Crystal, Symmetry, Case, Functional, Remark, Result, measured
WC-type tantalum mononitride, -, -, DFT-LDA, -, atomic volume 10.4 A^3/atom, volume = 10.78 Å³/atom (diffraction)
KCuInS3, Imm2, -, DFT (PBE), -, electronic density of states near the Fermi level (within about 0.2 eV) 0.384 states/eV per atom, -
Ni3CoSi8, "Pm-3m, no. 221", +1% biaxial (001) strain at constant perpendicular cell length, DFT (PBE), -, mean nearest-neighbour distance 2.344 Å; minimum distance from Si to its nearest neighbors 2.337 Å; d_max from Si to its first coordination shell 2.364 Å, -
TiZrS2Se2, "P3m1, no. 156", under biaxial strain of -1% in the (0001) plane, optB88-vdW, -, strain energy 1.869 meV per atom; mean in-plane stress (negative in compression) -1.242 GPa, -
gold, "Fm-3m, no. 225", -, r2SCAN meta-GGA, -, C44 25.55 GPa; Poisson's ratio from the Hill-averaged bulk and shear moduli 0.444; polycrystalline longitudinal sound velocity 3.091 km/s; polycrystalline transverse sound velocity 0.980 km/s; elastic Debye temperature θ_D 127.9 K, "C44 = 42 GPa (fcc, 298 K), Poisson's ratio = 0.41 (293 K), longitudinal speed of sound = 3240 m/s (293 K, hard-drawn), transverse speed of sound = 1.19 km/s (polycrystal), Debye temperature = 175 K (resistivity, electrical conductivity)"
GaIn2NAs2, "P3m1, no. 156", -, DFT (PBE), -, frequency of the lowest Γ-point optical mode (negative values denote imaginary frequencies) 35.66 cm-1, -
HfTi2SiO8, Pmm2, -, DFT (PBEsol), -, hole conductivity effective mass (directional harmonic mean) 1.873 m₀, -
hexagonal lanthanum oxysulfide, -, -, RPBE, without LO-TO splitting, maximum zone-center phonon frequency (no LO-TO splitting) 391 cm-1, -
NaCsHI, "P4mm, no. 99", -, r2SCAN meta-GGA, -, C11 22.50 GPa; C12 6.35 GPa; C13 3.78 GPa; C33 28.20 GPa; C44 -1.21 GPa, -
bcc lanthanum, -, pressurized to 4 GPa, r2SCAN meta-GGA, -, atomic volume 33.7 A^3/atom, La (Fm-3m) at ambient pressure: volume = 37.13 Å³/atom (diffraction)
Nb4CN3, "Pmn21, no. 31", -, DFT (PBEsol), -, theoretical VBM–CBM gap 0.00 eV, -
Ga2NAs, P3m1, -, LAK, -, electronic density of states near the Fermi level (within about 0.2 eV) 0.102 states/eV per atom, -